Simulation summary

compound, space group, case, method, remark, result, lab value
ZnMgSeTe, "R3m, #160", -, PET-MAD-S 1.6 (machine-learned potential), -, ΔH_f -0.91 eV atom⁻¹, -
FeBi2TiO6, "R-3, #148", (0001) plane strained biaxially by +1.5%, DFT-r2SCAN, -, magnetization M 0.40 μ_B/atom, -
Zn4RuLu, "F-43m, #216", -, PET-OMAD-S (machine-learned potential), -, longitudinal wave velocity of the polycrystalline aggregate 4.534 km s⁻¹; v_t (polycrystal) 2.409 km s⁻¹; Debye temperature from elastic constants 327.5 K, -
Ga4B3Sb7, "R3, #146", -, DFT-PBEsol, -, average volume per atom 23.4 Å³ per atom, -
PdCd, Pm-3m, -, DFT-HSE06, -, density of states within about 0.2 eV of the Fermi energy 0.347 states/eV per atom; elastic stiffness coefficient c11 109.6 GPa; elastic stiffness coefficient c12 118.1 GPa; elastic stiffness coefficient c44 67.61 GPa, -
CrTi7, "I4/mmm, #139", -, r2SCAN+rVV10, -, ΔH_f 0.16 eV atom⁻¹, -
Ni7PdPtMn3, "Pmmm, #47", external pressure of 1.5 GPa, DFT-PBEsol, -, calculated VBM–CBM gap 0.00 eV, -
Cd4MgS3Te2, Cm, -, DFT-PBEsol, -, ΔH_f -0.61 eV atom⁻¹, -
Cd3Ti2, "Fdd2, #43", -, PET-OMat-S (machine-learned potential), without LO-TO splitting, maximum zone-center phonon frequency (no LO-TO splitting) 207 cm^-1, -
Al2PtTa4Nb, "Pm, #6", -, mBEEF, doubtful, density of states within about 0.2 eV of the Fermi energy 0.557 states/eV per atom, -
InAu2Pd, "P3m1, #156", -1.5% [11-20] uniaxial strain, DFT (LDA), -, calculated VBM–CBM gap 0.00 eV, -
TlGaF6, R-3, -, DFT-PBEsol, doubtful, harmonic mean of the directional hole effective masses 2.818 m₀, -
C12H12S4, "P21/c, #14", external pressure of 0.5 GPa, r2SCAN+D3(BJ), -, average volume per atom 9.7 Å³ per atom, "C12H12S4 (P21/c) at ambient pressure: volume = 10.66 Å³/atom (296 K, diffraction)"
Au2N2C2SO, Pm, -, DSH, -, calculated VBM–CBM gap 3.56 eV, -
Ni3Hf2Si4, "P-3m1, #164", cell parameters taken from Ti2Ni3Si4, DFT (LDA), -, density of states within about 0.2 eV of the Fermi energy 0.453 states/eV per atom, -
CuPtPd4Au2, I4/mmm, -, r2SCAN+rVV10, -, density of states within about 0.2 eV of the Fermi energy 0.899 states/eV per atom, -